Formula, Space group, System, Theory, Remark, Result, experiment
cubic cesium tin chloride, Pm3̄m, -, DFT-r2SCAN, -, cell volume per atom 34.4 Å³ per atom, volume = 33.35 Å³/atom (diffraction)
BaLuMn2O6, P4/mmm, -, PBEsol+U, -, electronic density of states near the Fermi level (within about 0.2 eV) 0.163 states/eV per atom; electron spin polarization in an energy window around EF 42.90 %; maximum local spin moment 2.692 μ_B, -
Al₂Ir, Fm3̄m, -2% uniaxial strain along [111], DFT-r2SCAN, -, cell volume per atom 16.6 Å³ per atom, -
ordered Mg₀.₅Cd₀.₂₅Zn₀.₂₅O, P3m1, "+2.4% biaxial strain in the (0001) plane, other dimensions held", DFT-PBEsol, doubtful, ε∞ (isotropic average) 4.515; long-wavelength index of refraction (isotropic average) 2.125, -
1T-silicon ditelluride, P3̄m1, "+2.4% uniaxial strain along [1-100], other dimensions held", HISS, -, theoretical bandgap 0.00 eV, -
FeCoAs, P4/nmm, -, r²SCAN-L, -, electronic density of states near the Fermi level (within about 0.2 eV) 0.628 states/eV per atom; electron spin polarization in an energy window around EF -54.37 %; maximum local spin moment 2.287 μ_B, -
plutonium trifluoride (PuF₃), P6₃/mmc, +2.4% uniaxial strain along [11-20], PBEsol+U, -, maximum local spin moment 4.408 μ_B, -
Ga₄Zn₃PtSr₂, P4̄m2, -, r²SCAN+SOC, -, ΔEf -0.50 eV/atom, -
L12 Ni₃Ge, -, -, DFT-r2SCAN, -, bulk modulus B 215 GPa, -
Ag₅Te₂Cl, C2/m, -, DFT-r2SCAN, -, cell volume per atom 25.1 Å³ per atom, Ag5Te2Cl (P21/c): volume = 22.66 Å³/atom (diffraction)
Zr4AgC2Bi, P-6m2, -, DFT-HSE06, doubtful: it includes the strain energy of another functional's geometry, ΔEf -0.66 eV/atom, -
Pt₃Cu₃Rh₂, C222, -, PET-OMAD-S (machine-learned potential), -, bulk modulus B 230 GPa, -
Co₂NbGe, Fm3̄m, -, SCAN, -, net magnetic moment μ 0.74 μB/atom, -
Al₅CoPt₄, P4/mmm, +4.5% shear strain between [001] and [100], PBEsol+SOC, -, electronic density of states near the Fermi level (within about 0.2 eV) 0.388 states/eV per atom; maximum local spin moment 0.658 μ_B; largest orbital moment magnitude on any atom 0.028 μ_B, -
Al₅Ti₄Ru, P4/mmm, -, r²SCAN+SOC, -, ΔEf -0.49 eV/atom, -
Rh₂FeHf₃, P4/mmm, +2.4% biaxial strain in the (001) plane, DFT-PBEsol, -, electronic density of states near the Fermi level (within about 0.2 eV) 0.813 states/eV per atom; electron spin polarization in an energy window around EF 10.95 %; maximum local spin moment 0.903 μ_B; direction-averaged in-plane stress σip (positive for tension) -0.469 GPa, -